DFT results

crystal & space group & case & functional & remark & result & lab value \\
\hline
Mg$_{2}$SnBr$_{6}$ (magnesium tin bromide) & - & ultrathin sheet & LDA & - & computed band gap E$_{g}$ 2.85 eV & - \\
CdBeF$_{4}$ (cadmium beryllium fluoride) & #65 & - & PBEsol & - & hole effective mass (harmonic mean over directions) 1.415 mₑ & - \\
AlIn3P4 & P-43m & +2% uniaxial strain along [110], other dimensions held & HSE06@PBE & - & computed smallest direct gap 1.789 eV & AlIn3P4 (alloy, P63mc): band gap 2.05 eV (nanostructure, 300 K, cathodoluminescence) \\
ordered Cd$_{0.6}$Hg$_{0.4}$S$_{0.4}$Te$_{0.6}$ & #8 & +3% (001) biaxial strain & PBEsol & doubtful: it includes the strain energy of another functional's geometry & energy difference ΔE with respect to the unstrained lattice 0.517 meV atom⁻¹ & - \\